Within MACE-MPA-0 (machine-learned potential), tetragonal Mn2AlGaN [P4/mmm, no. 123] is found to have a volume per atom of 11.2 Å³ per atom. Mg3PN3 [P63/mmc] (at 4.5 GPa) was studied in CAM-B3LYP, where its volume per atom equals 12.3 Å³ per atom. Within PET-OMAD-S (machine-learned potential), trigonal ordered Zr1.5Ti0.5CSn [P3m1, no. 156] is found to have a volume per atom of 16.8 Å³ per atom. Within r²SCAN, tetragonal NaC [I4_1/acd, no. 142] is found to have a volume per atom of 17.6 Å³ per atom. In experiments on it, the volume is 18.01 Å³/atom (diffraction). Within r²SCAN, trirutile CuTa2O6 is found to have a volume per atom of 11.4 Å³ per atom. Within r²SCAN, monoclinic ordered Ge0.375Sn0.375Si0.25 [Cm, no. 8] (+1.5% biaxial strain parallel to (001)) is found to have a volume per atom of 26.7 Å³ per atom. Within SevenNet-0 (machine-learned potential), CuGa4MnSe8 [R3m] (+3% biaxial strain in the (0001) plane) is found to have a volume per atom of 22.8 Å³ per atom. monoclinic PtCu2Al4 [C2/m, no. 12] was studied in EAM (force field) (remark: doubtful: it relaxed to a cell whose proportions differ from the given one's by over 8%), where its volume per atom equals 14.7 Å³ per atom. Within r²SCAN, trigonal Sr3MgFe2O9 [P-3m1, no. 164] (-4.5% biaxial strain parallel to (0001)) is found to have a volume per atom of 10.6 Å³ per atom. orthorhombic Pd6AuAl2 [Fmmm, no. 69] was studied in r²SCAN+rVV10, where its volume per atom equals 14.7 Å³ per atom. Within PBEsol, MgZn4S3Se2 [I-4m2] is found to have a volume per atom of 21.1 Å³ per atom. Within r²SCAN, orthorhombic MoRu2Al6 [Fmmm, no. 69] (+1% biaxial strain parallel to (001)) is found to have a volume per atom of 14.4 Å³ per atom.